Simulation summary

| Formula | Symmetry | Case | Functional | Result | experiment |
|---|---|---|---|---|---|
| Cs2CaSn4 | C2/c | - | HSE06 | calculated energy gap 1.37 eV | - |
| D019 Co3Pt | - | - | r²SCAN | ρ 12.88 g/cm³; energy above the convex hull of competing phases -49 meV atom⁻¹; cohesive energy (E_coh) 5.08 eV per atom; electronic density of states at the Fermi level N(EF) 0.49 per eV per atom | - |
| gamma-lithium iron dioxide | - | double counting: following, kelvin: 600 | PBEsol+DMFT at 600 K | proportion of states on the magnetic ions at the poorer edge of the DMFT band gap, defined as 0 if the gap is absent or set by a broad band 43 % | - |
| Rb4CoO2F3 | P4/nmm | - | r²SCAN | heat of formation -2.28 eV per atom | - |
| lutetium oxide chloride (LuOCl) | Pmmn | - | optB86b-vdW | net magnetic moment μ 0.00 Bohr magnetons per atom | - |
| Zr3Pt3Sb4 | I-43d | - | r2SCAN+rVV10 | bulk modulus K 141 GPa | - |
| MnOs(CN)2 | R-3m | - | r²SCAN | V/N 11.3 Å³ per atom | - |
| Ti5Te4 | I4/m | - | PBEsol | V/N 20.6 Å³ per atom | volume 21.65 Å³/atom (diffraction) |
| Cs2AgMnCl6 | I4/mmm | - | PBE | V/N 29.6 Å³ per atom | - |
| GdPd4Tl3 | Im-3m | - | PBE | ρ 12.26 g/cm³; energy above the convex hull of competing phases 145 meV atom⁻¹; cohesive energy (E_coh) 3.39 eV per atom; electronic density of states at the Fermi level N(EF) 0.52 per eV per atom | - |
| SrCuScTe3 | Cmcm | - | HSEsol | calculated energy gap 0.83 eV | - |
| In2Bi | P63/mmc | - | r²SCAN | V/N 29.0 Å³ per atom | - |
| MgCrN2 | P63/mmc | - | r²SCAN | ρ 5.00 g/cm³; energy above the convex hull of competing phases 34 meV atom⁻¹; cohesive energy (E_coh) 4.51 eV per atom | - |
| Mn2NiAuSb2 | P-4m2 | transition: Curie | PBE linear response | linear-response Curie–Weiss temperature ΘCW 451 K; linear-response magnon bandwidth W 69 meV | - |
| K2MnBr6 | Fm-3m | - | r2SCAN+rVV10 | heat of formation -1.35 eV per atom | - |
| RbK2OI | P4/mmm | - | r²SCAN | net magnetic moment μ 0.00 Bohr magnetons per atom | - |
| RbZn2Sb2 | I4/mmm | - | r2SCAN+rVV10 | bulk modulus K 31 GPa | - |
| Cr2F7 | P-1 | - | r²SCAN | heat of formation -2.83 eV per atom | - |
| Rb3Ca2Br7 | I4/mmm | - | r2SCAN+rVV10 | heat of formation -2.15 eV per atom | - |
| LiCrS | F-43m | transition: Néel | r2SCAN fit to orders | T_N^MF (total-energy mapping) 571 K; Curie-Weiss temperature from energy mapping -1783 K; magnon bandwidth W from a fit to the energies of magnetic configurations 85 meV | - |
| EuCu2F8 | I422 | - | r2SCAN+rVV10 | ρ 4.93 g/cm³; energy above the convex hull of competing phases 100 meV atom⁻¹; cohesive energy (E_coh) 4.11 eV per atom; electronic density of states at the Fermi level N(EF) 0.69 per eV per atom | - |
| CsAcF4 | R-3m | - | DD-r2SCANH with spin-orbit coupling | calculated energy gap 10.71 eV | - |
| Pb2VMoO6 | P21/c | - | r2SCAN+U | V/N 12.4 Å³ per atom | - |
| Sr4Ni2Mn2O11 | R-3m | - | r²SCAN | energy above the convex hull of competing phases 77 meV atom⁻¹ | - |